According to r2SCAN, cubic Ag$_2$MoO$_4$ has a shear modulus μ of 11 GPa and an E of 32 GPa.
According to r2SCAN+rVV10, rock-salt PbTe (Fm-3m) has a compression modulus of 45 GPa. As measured, PbTe (Fm-3m) has a bulk modulus of 45.6 GPa (rock salt, 0 K, ultrasonic wave velocity in single crystal).
At the r2SCAN+U with the gap of HSE06, with independent particles level, F$_6$MgMn (R-3) shows an extinction coefficient κ of the film at a wavelength of 248 nm of 0.00 and a Re(ñ) of the film at 248 nm of 1.83.
At the r2SCAN level, Ag$_2$CdGeSe$_2$Te$_2$ (C2) shows a r2SCAN λ$_{ep}$ at a hole doping of 0.1 h⁺/atom of 0.40, an Allen–Dynes log-average phonon frequency (0.1 holes/atom, r2SCAN) of 5.9 meV, a T$_c$ (anisotropic, r2SCAN, 0.1 holes/atom) of 0.2 K and a SC transition temperature (r2SCAN, hole-doped, 0.1 h⁺/atom) of 0.2 K.
At the r2SCAN+DMFT at 600 K with a fixed double counting level, Mn$_3$Rh$_{13}$ (Im-3m) (double counting: fixed, bands: r2scan, kelvin: 600) shows a resistivity change with the assumed scattering rate scaled by 0.1 of 31 %, a S²σ (paramagnetic, DMFT, T = 600 K) of 0.1 μW/(cm K²) and a paramagnetic DMFT electronic thermal conductivity at 600 K of 46.5 W/mK.
According to HSE06, As$_2$O$_8$Zn$_3$ (P2$_1$/c) (remark: without LO-TO splitting) has a top zone-centre optical mode of 924 cm^-1.
According to r2SCAN, the (112) surface of Cu$_4$Te$_4$Ti (I-42m) has an E$_{surf}$ of 0.45 J/m².
According to r2SCAN, CN$_2$Zr$_3$ (P-3m1) has a r2SCAN resistivity of a square wire of width 8 nm at 300 K, including any spin-orbit correction of 27.0 μΩ cm, a Drude relaxation time at 300 K of 6.14 fs, a Ziman resistivity ρ$_e$-ph at T = 77 K (r²SCAN plus SOC correction, if any) of 1.19 μΩ cm, a plasma energy ħω_p (r2SCAN) of 7.15 eV, a (1/ρ)(dρ/dT) of the phonon-limited resistivity at 300 K in r2SCAN with any SOC correction of 0.449 % per K and a resistivity anisotropy ρ$_{max}$/ρ$_{min}$ (r2SCAN, with any spin-orbit correction) of 1.01.
At the Boltzmann equation in r2SCAN level, ordered Ga$_{0.5}$Al$_{0.5}$N (P3m1) shows a proportion of κ$_L$ due to wave-like phonon tunnelling at 300 K (Boltzmann equation, r2SCAN) of 0.03 %, a ratio of κ$_L$ in the most conductive direction to that in the least conductive at 300 K (Boltzmann transport, r²SCAN) of 1.60, a minimum principal component of κ$_{ph}$(300 K) from the BTE at the r²SCAN level of 133.14 W/mK, a mean fractional phonon linewidth at T = 300 K from r²SCAN Boltzmann transport calculations of 0.31 %, an average lattice thermal conductivity at 300 K from the Boltzmann transport equation with r2SCAN of 186.55 W/mK and an average lattice thermal conductivity at 300 K for a grain size of 20 nm (r2SCAN) of 19.6 W/mK.
According to r2SCAN, MoRh5 (P-62m) has a compression modulus of 291 GPa.
At the r2SCAN level, Sb$_2$Sc$_3$Te (I4/mmm) shows a mass per unit volume of 5.50 g/cm3, a decomposition energy ΔE$_d$ (compound minus competing phases) of 23 meV/atom, a cohesive energy (E$_{coh}$) of 4.44 eV/atom and a total density of states (TDOS) at E$_F$ of 0.36 per eV per atom.
At the r2SCAN level, ordered Hf$_{0.5}$Zr$_{0.5}$ (P-6m2) shows a compression modulus of 105 GPa.